CaMgAu2Ga in #119 by r²SCAN => resistivity from phonons at 300 K (in the basal plane) 15.64 μΩ cm, resistivity from phonons at 300 K (along c) 18.40 μΩ cm, electron-phonon coupling constant λ 0.483, electrons' mean free path at 300 K 7.426 nm
LaRhP in #187 by r²SCAN => resistivity from phonons at 300 K (in the basal plane) 50.42 μΩ cm, resistivity from phonons at 300 K (along c) 465.7 μΩ cm, electron-phonon coupling constant λ 1.302, electrons' mean free path at 300 K 2.235 nm [measured: LaRhP (I41md): electron–phonon coupling constant 0.52]
ZrRh2 in #194 by r²SCAN => resistivity from phonons at 300 K (in the basal plane) 37.72 μΩ cm, resistivity from phonons at 300 K (along c) 18.99 μΩ cm, electron-phonon coupling constant λ 0.318, electrons' mean free path at 300 K 6.724 nm
Ag2LaPtGa in I4mm, on the lattice of Mg2LaPtGa by r²SCAN => resistivity from phonons at 300 K (in the basal plane) 28.67 μΩ cm, resistivity from phonons at 300 K (along c) 28.72 μΩ cm, electron-phonon coupling constant λ 0.397, electrons' mean free path at 300 K 7.174 nm
LaCuAl3 in #107, on the lattice of LaAuAl3 by GGA-PBEsol => resistivity from phonons at 300 K (in the basal plane) 14.04 μΩ cm, resistivity from phonons at 300 K (along c) 21.51 μΩ cm, electron-phonon coupling constant λ 0.234, electrons' mean free path at 300 K 14.28 nm
ZnNb2B6 in #191 by r²SCAN => resistivity from phonons at 300 K (in the basal plane) 14.16 μΩ cm, resistivity from phonons at 300 K (along c) 38.58 μΩ cm, electron-phonon coupling constant λ 0.433, electrons' mean free path at 300 K 8.463 nm
VRh2Ir in P4/mmm by r²SCAN => resistivity from phonons at 300 K (in the basal plane) 10.37 μΩ cm, resistivity from phonons at 300 K (along c) 9.797 μΩ cm, electron-phonon coupling constant λ 0.280, electrons' mean free path at 300 K 11.02 nm
Pt2CuAl6 in #164 by r²SCAN => resistivity from phonons at 300 K (in the basal plane) 7.335 μΩ cm, resistivity from phonons at 300 K (along c) 11.00 μΩ cm, electron-phonon coupling constant λ 0.364, electrons' mean free path at 300 K 13.23 nm
Ni6BSi2 in #189 by GGA-PBEsol => resistivity from phonons at 300 K (in the basal plane) 24.99 μΩ cm, resistivity from phonons at 300 K (along c) 13.98 μΩ cm, electron-phonon coupling constant λ 0.334, electrons' mean free path at 300 K 6.416 nm
Zr3Mo2 in #166, on the lattice of Ti3Mo2 by r²SCAN => resistivity from phonons at 300 K (in the basal plane) 37.86 μΩ cm, resistivity from phonons at 300 K (along c) 22.07 μΩ cm, electron-phonon coupling constant λ 0.899, electrons' mean free path at 300 K 2.997 nm
ZrNiAuAl in #164 by r²SCAN => resistivity from phonons at 300 K (in the basal plane) 29.88 μΩ cm, resistivity from phonons at 300 K (along c) 79.72 μΩ cm, electron-phonon coupling constant λ 0.325, electrons' mean free path at 300 K 6.276 nm
ZrIr2Li in #123 by r²SCAN => resistivity from phonons at 300 K (in the basal plane) 17.34 μΩ cm, resistivity from phonons at 300 K (along c) 32.96 μΩ cm, electron-phonon coupling constant λ 0.595, electrons' mean free path at 300 K 6.724 nm
Ta4VCN4 in #156 by r²SCAN => resistivity from phonons at 300 K (in the basal plane) 22.18 μΩ cm, electron-phonon coupling constant λ 0.306, electrons' mean free path at 300 K 7.507 nm
TaNbSi3C5 in #156, at 1.5 GPa by r²SCAN => resistivity from phonons at 300 K (in the basal plane) 122.7 μΩ cm, resistivity from phonons at 300 K (along c) 629.2 μΩ cm, electron-phonon coupling constant λ 1.495, electrons' mean free path at 300 K 1.849 nm
La3RhAl3Sn2 in #189 by r²SCAN => resistivity from phonons at 300 K (in the basal plane) 63.84 μΩ cm, resistivity from phonons at 300 K (along c) 52.12 μΩ cm, electron-phonon coupling constant λ 0.296, electrons' mean free path at 300 K 6.595 nm
Au5Ag in #123 by GGA-PBEsol => resistivity from phonons at 300 K (in the basal plane) 2.473 μΩ cm, resistivity from phonons at 300 K (along c) 3.044 μΩ cm, electron-phonon coupling constant λ 0.168, electrons' mean free path at 300 K 34.89 nm
YMo5 in P4/mmm, on the lattice of ScMo5 by GGA-PBEsol => resistivity from phonons at 300 K (in the basal plane) 9.582 μΩ cm, resistivity from phonons at 300 K (along c) 19.96 μΩ cm, electron-phonon coupling constant λ 0.432, electrons' mean free path at 300 K 7.722 nm
BaPtZn2Si in #107, on the lattice of BaPtZn2Ge by GGA-PBEsol => resistivity from phonons at 300 K (in the basal plane) 29.92 μΩ cm, resistivity from phonons at 300 K (along c) 19.40 μΩ cm, electron-phonon coupling constant λ 0.414, electrons' mean free path at 300 K 8.291 nm
Ti3Nb3C4Si2 in #156 by r²SCAN => resistivity from phonons at 300 K (in the basal plane) 20.77 μΩ cm, resistivity from phonons at 300 K (along c) 50.69 μΩ cm, electron-phonon coupling constant λ 0.432, electrons' mean free path at 300 K 7.104 nm
SrMg3Ag2 in #191 by r²SCAN => resistivity from phonons at 300 K (in the basal plane) 13.36 μΩ cm, resistivity from phonons at 300 K (along c) 7.242 μΩ cm, electron-phonon coupling constant λ 0.347, electrons' mean free path at 300 K 12.52 nm
BaCuGa3 in #107 by r²SCAN => resistivity from phonons at 300 K (in the basal plane) 20.26 μΩ cm, resistivity from phonons at 300 K (along c) 35.57 μΩ cm, electron-phonon coupling constant λ 0.617, electrons' mean free path at 300 K 6.157 nm
Ti2WC2Si in P63mc by r²SCAN => resistivity from phonons at 300 K (in the basal plane) 26.11 μΩ cm, resistivity from phonons at 300 K (along c) 38.01 μΩ cm, electron-phonon coupling constant λ 0.458, electrons' mean free path at 300 K 7.652 nm
elemental barium (Ba) in #229, +1.5% biaxial strain in the (001) plane by r²SCAN => resistivity from phonons at 300 K (in the basal plane) 25.10 μΩ cm, resistivity from phonons at 300 K (along c) 26.02 μΩ cm, electron-phonon coupling constant λ 0.216, electrons' mean free path at 300 K 14.26 nm [measured: unstrained Ba (Im-3m): resistivity 33.2 μΩ cm (polycrystal, 293 K, handbook value); unstrained Ba (bcc, Im-3m): resistivity 36 μΩ cm (273 K)]
hexagonal close-packed palladium by r²SCAN => resistivity from phonons at 300 K (in the basal plane) 15.57 μΩ cm, resistivity from phonons at 300 K (along c) 16.14 μΩ cm, electron-phonon coupling constant λ 0.692, electrons' mean free path at 300 K 4.309 nm [measured: Pd (Fm-3m): resistivity 10.8 μΩ cm (bulk value); Pd (fcc, Fm-3m): resistivity 10.8 μΩ cm (273 K)]
SrPt2B2C in #139 by r²SCAN => resistivity from phonons at 300 K (in the basal plane) 17.26 μΩ cm, resistivity from phonons at 300 K (along c) 13.83 μΩ cm, electron-phonon coupling constant λ 0.237, electrons' mean free path at 300 K 19.22 nm
ScNbC2 in R-3m, on the lattice of TiNbC2 by r²SCAN => resistivity from phonons at 300 K (in the basal plane) 15.18 μΩ cm, resistivity from phonons at 300 K (along c) 13.76 μΩ cm, electron-phonon coupling constant λ 0.201, electrons' mean free path at 300 K 20.84 nm
Nb2Cu in #129, on the lattice of Nb2Au by GGA-PBEsol => resistivity from phonons at 300 K (in the basal plane) 32.99 μΩ cm, resistivity from phonons at 300 K (along c) 42.76 μΩ cm, electron-phonon coupling constant λ 0.786, electrons' mean free path at 300 K 3.979 nm
Sc3PdNi2 in P4/mmm by GGA-PBEsol => resistivity from phonons at 300 K (in the basal plane) 10.33 μΩ cm, resistivity from phonons at 300 K (along c) 10.90 μΩ cm, electron-phonon coupling constant λ 0.290, electrons' mean free path at 300 K 8.072 nm
LaAu2ZnAl2 in #164 by r²SCAN => resistivity from phonons at 300 K (in the basal plane) 26.89 μΩ cm, resistivity from phonons at 300 K (along c) 89.33 μΩ cm, electron-phonon coupling constant λ 0.935, electrons' mean free path at 300 K 4.410 nm
Mo3AsP2 in #187, on the lattice of Ta3AsP2 by GGA-PBEsol => resistivity from phonons at 300 K (in the basal plane) 19.79 μΩ cm, resistivity from phonons at 300 K (along c) 15.09 μΩ cm, electron-phonon coupling constant λ 0.339, electrons' mean free path at 300 K 6.759 nm
LaIr3Cu2 in P6/mmm by r²SCAN => resistivity from phonons at 300 K (in the basal plane) 45.25 μΩ cm, resistivity from phonons at 300 K (along c) 38.30 μΩ cm, electron-phonon coupling constant λ 0.426, electrons' mean free path at 300 K 4.102 nm
BaSr2CaPd in #123 by r²SCAN => resistivity from phonons at 300 K (in the basal plane) 36.73 μΩ cm, resistivity from phonons at 300 K (along c) 23.97 μΩ cm, electron-phonon coupling constant λ 0.163, electrons' mean free path at 300 K 10.62 nm